crystal; space group; case; functional; remark; result; lab value
Co(0001) on top of TiO2(110) (rutile structure); -; -; r2SCAN+rVV10; this method failed a lab check: a work of adhesion's change between two substrates; "interfacial work of separation 1.14 J/m2; work of adhesion W_ad (at most 2γ_metal) 1.14 J/m2; wetting angle θ 124 degrees"; -
AgNi2O4; R-3m, No. 166; -; r2SCAN meta-GGA; -; "spin-wave stiffness constant D 1090 meV Å²; magnetic exchange stiffness (A_ex) 5.8 pJ/m"; -
Ag2Cd3P10; R3m, No. 160; S dopant on a P site, Wyckoff position 9b at (0.18, 0.82, 0.24); DD-RSH-CAM; further charges may be stable; "(1+/1-) level relative to the valence band maximum 1.18 eV; (1+/1-) level's depth below the conduction band minimum 0.29 eV"; -
Ba2GeSi3O10; P21; -; r2SCAN meta-GGA; -; "rms vibrational amplitude of Si in the a direction at 298 K 0.084 Å; Si rms displacement from equilibrium along b, ⟨u_b²⟩^(1/2), at 298 K 0.081 Å; rms thermal displacement of Si atoms parallel to c at 298 K 0.076 Å; rms vibrational amplitude of O in the a direction at 298 K 0.118 Å; O rms displacement from equilibrium along b, ⟨u_b²⟩^(1/2), at 298 K 0.105 Å; rms thermal displacement of O atoms parallel to c at 298 K 0.109 Å"; -
ZrP2O7; Pnnm, No. 58; Sc dopant on a Zr site, in the growth regime where the defect forms most readily; r2SCAN with HSE06 band edges; "further charges may be stable; The perfect crystal gains by a distortion that a defect or a carrier set off in another calculation, so it is probably unstable at 0 K, and these numbers are for the undistorted form"; formation energy with the Fermi level at midgap 0.12 eV; -
ordered Sn0.5Ge0.5Te; R3m, No. 160; neutral Ge monovacancy, Ge-rich; r2SCAN+rVV10; ends as Sn on Ge's site, 4.6 Å from a vacancy of Sn; formation energy E_f -0.40 eV; -
NaCa2IO6; P21/c; Ca on Na's site, in equilibrium with the phases into which the crystal would decompose; r2SCAN with HSE06 band edges; -; formation energy with the Fermi level at midgap 0.19 eV; -
ceria (CeO2); Fm-3m, No. 225; structure from r2SCAN relaxation; G0W0@r2SCAN; -; calculated minimum direct band gap 3.36 eV; smallest direct gap 3.37 eV (fluorite, powder, diffuse reflectance)
SrHf0.25Zr0.75O3; Pnma, No. 62; random mixed crystal; HSE06 hybrid DFT; -; calculated band gap bowing parameter 0.22 eV; -
Ca2MnIrO6; C2/m, No. 12; iridium-193 Mössbauer spectra; r2SCAN meta-GGA; -; "quadrupole splitting ΔE_Q of Ir -3.01 mm/s; electric field gradient (EFG) V_zz at iridium nuclei -19.5 ×10²¹ V/m²; EFG asymmetry (Ir) 0.09"; -
RuIrO4; I41md, No. 109; -; r2SCAN meta-GGA; -; "EFG asymmetry (Ru) 0.61; electric field gradient (EFG) V_zz at iridium nuclei -19.3 ×10²¹ V/m²; EFG asymmetry (Ir) 0.67"; -
YTaIr2Sb2; Pmn21; -; r2SCAN meta-GGA; -; EFG asymmetry (Ta) 0.53; -
La2W2O9; P-1, No. 2; W monovacancy, Wyck. 2i, x/a = 0.22, y/b = 0.94, z/c = 0.27; r2SCAN with HSE06 band edges; -; ZPL (h⁺ capture at q = -2) 2.24 eV; -
ScAl3N4(010) [wurtzite (11-20)] on Bi2O2Se(112); -; -; r2SCAN+rVV10 with HSE06 band edges; -; barrier height for electrons going from Bi2O2Se to ScAl3N4 3.28 eV; -
Sr2Nb2O7(010) covered by Pb2ZrTiO6(100) [perovskite (110)]; -; -; r2SCAN+rVV10; -; "interfacial work of separation 0.55 J/m2; interface dipole -0.57 eV"; -
YBi2IrO8; Cmmm, No. 65; -; r2SCAN meta-GGA; -; "electric field gradient (EFG) V_zz at iridium nuclei 6.47 ×10²¹ V/m²; EFG asymmetry (Ir) 0.13; magnitude of the Ir quadrupole coupling constant 128 MHz; highest nuclear quadrupole resonance frequency of iridium 64.0 MHz"; -
Sc4IrAl3; Pmmm; -; r2SCAN meta-GGA; -; "electric field gradient (EFG) V_zz at iridium nuclei -12.9 ×10²¹ V/m²; EFG asymmetry (Ir) 0.84; magnitude of the Ir quadrupole coupling constant 254 MHz; highest nuclear quadrupole resonance frequency of iridium 141 MHz"; -
KCr4VSe8; P-1, No. 2; -; r2SCAN meta-GGA; -; "per-atom electron population of the occupied Se(4p) states 4.7; occupied Se 4p band centre relative to the VBM -3.12 eV"; -
Hg3MnO2F6; P-3m1, No. 164; -; r2SCAN+U+rVV10; -; "electric field gradient (EFG) V_zz at mercury nuclei -50.2 ×10²¹ V/m²; EFG asymmetry (Hg) 0.22; magnitude of the Hg quadrupole coupling constant 470 MHz; highest nuclear quadrupole resonance frequency of mercury 237 MHz; electric field gradient (EFG) V_zz at manganese nuclei 0.35 ×10²¹ V/m²"; -
B19 TiPd; -; Ti(2p) photoemission peak, reference: titanium, in space group 194; r2SCAN meta-GGA; -; "XPS chemical shift -0.02 eV; screening contribution to ΔE_B -0.25 eV"; -
Li2BaCd2Ge2; R-3m, No. 166; -; r2SCAN + SOC; The undoped crystal's own electrons and holes change the coefficient by 10 μV/K or more up to 10²¹ per cm³ at 300 K, up to 10²¹ at 600 K and up to 10²¹ at 900 K, and the second set's often at heavier doping and lower temperature too. Those values, of which some even have their sign reversed, hang on the overlap, and on giving electrons and holes the same relaxation time. r2SCAN can close a real gap. HSE06 gives these bands no gap; "undoped a-axis Seebeck coefficient at 300 K -2 μV K⁻¹; undoped a-axis Seebeck coefficient at 600 K -2 μV K⁻¹; undoped a-axis Seebeck coefficient at 900 K 3 μV K⁻¹"; -
HfTaCr; Imma, No. 74; -; r2SCAN + SOC; -; "magnetocrystalline anisotropy constant 12.8 MJ/m³; magnetic anisotropy energy (MAE) 4.3 meV per magnetic atom"; -
Ra2AcRuO6; C2/m, No. 12; -; r2SCAN + SOC; -; "orbital contribution to the Ru magnetic moment with spins oriented along [0.72 0 1] -0.025 μ_B; orbital magnetic moment of ruthenium with spins along the b axis -0.024 μ_B"; -
Ba2Ca2P2S; I4/mmm; holes; HSE06 + SOC; -; highest power factor normalised by the relaxation time at 900 K 36 ×10¹⁰ W/(m K² s); -
Tl2CrCl3F; Cmmm; -; HSE06 hybrid DFT; -; "calculated minimum direct band gap 2.38 eV; bandgap calculated with spin–orbit coupling (SOC) 1.97 eV"; -
NaCoPO4; P21/c, No. 14; at a temperature of 300 K; r2SCAN+U; -; 90% quantile of the κ_L-weighted phonon frequency distribution 123 cm⁻¹; -
C15 MgCu2; -; -; RPBE; -; "P-wave velocity 4.85 km/s; v_T 2.53 km/s; T_Debye 340 K"; Debye temperature 336 K (C15, from elastic constants)
Co5Ir; C2/m; 193Ir Mössbauer spectrum; r2SCAN meta-GGA; -; "quadrupole splitting ΔE_Q of Ir 0.73 mm/s; electric field gradient (EFG) V_zz at iridium nuclei 4.25 ×10²¹ V/m²; EFG asymmetry (Ir) 0.83"; -
Fe3(AsO4)2(O2)4; P-1; -; r2SCAN+U; -; volume 12.3 A^3/atom; -
Zr2MnZn; P4/mmm, No. 123; -; r2SCAN meta-GGA; -; "magnon energy bandwidth 387 meV; spin-wave stiffness constant D 1520 meV Å²; magnetic exchange stiffness (A_ex) 15 pJ/m"; -
LaCuS2; P21/c, No. 14; Co dopant on a Cu site; DD-RSH-CAM; -; "(1+/0) level relative to the valence band maximum 2.05 eV; (1+/0) level's depth below the conduction band minimum 0.41 eV"; -
CaIrO3; P6322; -; r2SCAN meta-GGA; -; Weiss constant θ 101 K; -